DFT results

crystal	symmetry	case	theory	remark	result	measured
ScGa₃Zn₂O₈	R-3m	-	r2SCAN meta-GGA	-	ΔEf -2.28 eV/atom	-
Al₄N₃P	Pmm2	-	DFT (PBEsol)	-	ΔEf -1.05 eV/atom	-
KFrI₂	R-3m	(0001) plane strained biaxially by -3%	vdW-DF-cx	-	mean atomic volume 49.9 Å3/atom	-
ZrReS4	Cm	-	DFT-LDA	-	density of states within about 0.2 eV of the Fermi energy 0.301 states/eV per atom	-
CuCaF₆	R-3	(0001) plane strained biaxially by +1.6%	MS1	-	magnetization M 0.12 μ_B/atom	-
ordered SnS₁.₇₅Se₀.₂₅	Cm	-	rev-vdW-DF2	doubtful: it includes the strain energy of another functional's geometry	ΔEf -0.41 eV/atom	-
Au₂Ti	P4/nmm	-	OFR2	-	mean atomic volume 16.8 Å3/atom	Au2Ti (I4/mmm): volume = 16.74 Å³/atom (diffraction)
LiSe8	C2	-	HSE06 hybrid DFT	-	mean atomic volume 29.1 Å3/atom	-
AlPt₂Co₂	C2/m	-	vdW-DF-C09	-	magnetization M 0.63 μ_B/atom	-
ZnInMg₅	P4/mmm	-	SevenNet-0 (machine-learned potential)	-	K0 38 GPa	-
KPO₃	R3m	-	PBE0@PBE	-	theoretical smallest direct gap 6.147 eV	-
Ga₃Al₃Co₂Ti₄	I4/mmm	-	PET-OMat-S (machine-learned potential)	-	K0 126 GPa	-
Pb₂Si₃C₄Ge	I-4m2	-	DFT (PBEsol)	-	K0 131 GPa	-
Si3Se4	Pbam	-0.8% uniaxial strain along [010]	r2SCAN meta-GGA	-	theoretical band-gap energy 0.00 eV	-
Ti4GaO2S	P-6m2	-	DFT (PBEsol)	-	K0 178 GPa	-
MgSn₃O₄	Amm2	+1.5% shear, axes [010] and [100]	r²SCAN+rVV10	without LO-TO splitting	ω_max(Γ) 584 cm⁻¹	-
Cu₂LaSrP₂	P-3m1	with the lattice vectors of SrLaPt₂P₂	vdW-DF2	-	theoretical band-gap energy 0.00 eV	-
CaNaP	F-43m	-	r2SCAN meta-GGA	-	a 6.759 Å; theoretical density 2.023 g/cm³; average nearest-neighbor distance ⟨dNN⟩ 2.927 Å; average bond length from P to its 8 closest atoms 2.927 Å	-
Cu₂NaRbSe₂	P-3m1	-	HSE06 hybrid DFT	-	theoretical smallest direct gap 1.237 eV	-
CdZn₃SSe₃	R3m	-	r2SCAN meta-GGA	doubtful	density of states within about 0.2 eV of the Fermi energy 0.203 states/eV per atom	-
Pb3Sn3S4Se2	P3m1	+1% uniaxial strain along [0001]	r2SCAN meta-GGA	-	a 4.194 Å; c lattice constant 21.12 Å; theoretical density 6.523 g/cm³; average nearest-neighbor distance ⟨dNN⟩ 2.883 Å; distance from lead to the closest atom in its first coordination shell 2.880 Å; distance from Pb to its farthest first-shell neighbor 3.136 Å	-
Li3YAs2	P-3m1	-	r2SCAN meta-GGA	-	mean atomic volume 17.4 Å3/atom	-
ordered Mg₀.₂Cd₀.₈O	I-4	uniaxially strained by -2.25% along [001], zero transverse strain	HSE06 hybrid DFT	-	theoretical smallest direct gap 1.662 eV; energy relative to the unstrained structure 3.096 meV atom⁻¹; uniaxial normal stress (compression negative) -2.898 GPa	-
ordered Mg₀.₆Zn₀.₄Se	I-4m2	ε_[110] = +2%, uniaxial	HISS	-	theoretical smallest direct gap 3.378 eV	-